First-principles data

| compound | space group | system | method | result | experiment |
|---|---|---|---|---|---|
| LuTiO3 | R-3 | - | DFT (r2SCAN) | modulus of elasticity in shear 68 GPa; tensile modulus 182 GPa | - |
| TlTa6Se8 | P-6 | - | DFT (r2SCAN) | modulus of elasticity in shear 53 GPa; tensile modulus 133 GPa | - |
| Ba6IrO8 | Fm-3m | - | DFT (r2SCAN) | formation energy from the elements -2.35 eV per atom | - |
| CaY6TcSi8O28 | P1 | - | DFT (r2SCAN) | crystal density 4.03 g cm⁻³; energy relative to the most stable decomposition products 40 meV atom⁻¹; cohesive energy 6.69 eV per atom | - |
| LiCuAl2S4 | I-4 | - | DFT (r2SCAN) | B0 67 GPa | - |
| K5Bi5Te4S6 | P-1 | - | r²SCAN+rVV10 | V/N 30.3 A^3/atom | - |
| CsCo24Ge26 | Pm | - | DFT (r2SCAN) | crystal density 7.16 g cm⁻³; energy relative to the most stable decomposition products 100 meV atom⁻¹; cohesive energy 4.23 eV per atom; electronic density of states at the Fermi level N(EF) 0.13 per eV per atom | - |
| LiGdHg30Se8S24 | Cm | - | r²SCAN+rVV10 | V/N 26.2 A^3/atom | - |
| Ni3Al2GeSe4 | P63/mmc | - | r²SCAN+rVV10 | crystal density 5.29 g cm⁻³; energy relative to the most stable decomposition products 189 meV atom⁻¹; cohesive energy 4.18 eV per atom; electronic density of states at the Fermi level N(EF) 0.14 per eV per atom | - |
| Y2HfO5 | Cmcm | - | DFT (r2SCAN) | calculated energy band gap 4.74 eV | - |
| PtGaSe | P21/c | - | a fit to the RPA's screening (on r²SCAN's bands) | range-separation parameter μ 1.33 Å⁻¹ | - |
| Rb2Ca7 | P-3m1 | - | r²SCAN+rVV10 | largest site-resolved magnetic moment 0.08 μ_B; μ_0M_s 0.00 T; abs(P(EF)) 0.00 %; magnetic energy difference ΔE = E_other − EFM (lowest-energy other order) -19 meV per magnetic atom | - |
| W2Se3S | Pnma | - | DFT (r2SCAN) | modulus of elasticity in shear 28 GPa; tensile modulus 67 GPa | - |
| Rb2SrSnO4 | I-4 | - | hybrid DFT (HSE06) | formation energy from the elements -1.84 eV per atom | - |
| CaLu2O4 | P4122 | - | r²SCAN+U, scaled to measurement | photoluminescence (PL) emission energy of divalent manganese from r2SCAN with a Hubbard U correction 1.94 eV | - |
| KCu3O4 | Pm-3n | - | r²SCAN+U+rVV10 | largest site-resolved magnetic moment 0.45 μ_B; μ_0M_s 0.00 T; abs(P(EF)) 0.00 %; magnetic energy difference ΔE = E_other − EFM (lowest-energy other order) -22 meV per magnetic atom | - |
| SbBO4 | I41/amd | - | DFT (r2SCAN) | formation energy from the elements -1.79 eV per atom | - |
| Si17O6N14 | P21 | compare: mixture | RPBE against the same mixture relaxed again | energy above the competing-phase mixture (RPBE) 27 meV atom⁻¹ | - |
| Ge2Si | I4/mmm | (001) slab | DFT (r2SCAN) | electron work function 4.89 eV | - |
| Rb2MgHfS4 | P2/c | - | G0W0 from r²SCAN | one-shot GW band gap 3.69 eV | - |
| RaWS4 | I41/acd | - | a fit to the RPA's screening (on r²SCAN's bands) | range-separation parameter μ 1.18 Å⁻¹ | - |
| LiAu3 | Pm-3m | - | DFT (r2SCAN) | V/N 16.3 A^3/atom | volume 15.68 Å³/atom (diffraction) |
| CsRbTlAlS4 | C2 | - | DFT (r2SCAN) | magnetic moment 0.00 Bohr magnetons per atom | - |
| Hf5Ru8In5 | Cmmm | (100) slab | DFT (r2SCAN) | electron work function 3.40 eV | - |